DFT results

| Crystal | Space group | System | measured | Theory | Remark | Highest-frequency Γ mode without LO–TO splitting [1/cm] |
|---|---|---|---|---|---|---|
| Sc2Sb2S3Te3 | Cm | - | - | PET-OMat-S (machine-learned potential) | without LO-TO splitting | 295 |
| indium oxide (In2O3) | P-3m1 | - | In2O3 (cubic bixbyite, Ia-3): highest zone-centre phonon = 628 cm⁻¹ (powder, 300 K, Raman scattering) | DFT (PBEsol) | without LO-TO splitting | 518 |
| Mg3ZnS4 | P3m1 | - | - | DFT-LDA | without LO-TO splitting | 410 |
| Cd2SeTe | P3m1 | ε_biax = +1.5% in the (0001) plane | - | DFT (PBE) | without LO-TO splitting | 162 |
| hafnium zirconium selenide (Hf2Zr3Se10) | C2/m | - | - | SevenNet-l3i5 (machine-learned potential) | doubtful: it relaxed to a cell whose proportions differ from the given one's by over 8%; without LO-TO splitting | 211 |
| tantalum niobium sulfide (Ta3NbS10) | P4mm | - | - | MACE-MPA-0 (machine-learned potential) | without LO-TO splitting | 490 |
| WTiO4 | Cmmm | - | - | DFT (PBEsol) | without LO-TO splitting | 673 |
| LiCrAsBr | P3m1 | - | - | PBEsol+U | without LO-TO splitting | 313 |
| tungsten molybdenum oxide (W3MoO12) | Pmm2 | +1.6% (001) biaxial strain, out-of-plane dimension fixed | - | DFT (PBEsol) | without LO-TO splitting | 962 |
| titanium niobium chromium nitride (Ti2Nb3CrN6) | P3m1 | - | - | PET-OMat-S (machine-learned potential) | without LO-TO splitting | 558 |
| RuCo3SiGe | Pm | - | - | SevenNet-0 (machine-learned potential) | without LO-TO splitting | 396 |
| scandium indium nitride (ScIn3N4) | Pm-3m | +2.4% strain along [111], no Poisson relaxation | - | PET-MAD-S 1.6 (machine-learned potential) | without LO-TO splitting | 485 |
| TiO2 | P3221 | - | TiO2 (rutile, P42/mnm): highest zone-centre phonon = 24.78 THz (B2g mode, Raman scattering) | PW91 | without LO-TO splitting | 967 |
| Fe-Ga compound FeGa | Pm-3m | - | - | r2SCAN meta-GGA | doubtful; without LO-TO splitting | 243 |
| 3C-SiC | F-43m | ε_biax = -0.5% in the (111) plane | unstrained SiC (3C (zinc blende), F-43m): highest zone-centre phonon = 797.5 cm⁻¹ (292 K, FTIR reflectance) | Tersoff (force field) | without LO-TO splitting | 1004 |
| magnesium zinc oxide (MgZn2O3) | I-4m2 | ε_biax = -0.5% in the (100) plane | - | DFT (PBEsol) | without LO-TO splitting | 581 |